With DFT (PBEsol), we obtain for rock-salt BaSe (pressurized to 1 GPa) an a-axis lattice constant of 6.499 angstrom, a density of 5.234 g/cm^3, an average nearest-neighbor distance ⟨d_NN⟩ of 3.249 angstrom, a shortest Se–neighbor distance in the first coordination shell of 3.249 angstrom, a longest Se–neighbour distance in the first coordination sphere of 3.249 angstrom and a relative change in volume ΔV/V_0 of -2.316 %. When BaSe (Fm-3m) at ambient pressure is measured, a = 6.59 Å (powder, X-ray diffraction). When BaSe (cubic, Fm-3m) at ambient pressure is measured, the density is 5.02 g/cm³ (298 K). With PBE+D3(BJ), we obtain for tetragonal Ba2Cl8PbSn (P4mm, no. 99) an E_f of -1.9 eV per atom. With WC, we obtain for AlB2 (P6/mmm) (+2.25% biaxial strain in the (10-10) plane) an average volume per atom of 9 A^3/atom. Calculations on NaBiZr2O6 (P4mm) with SevenNet-0 (machine-learned potential) yield an average volume per atom of 15 A^3/atom.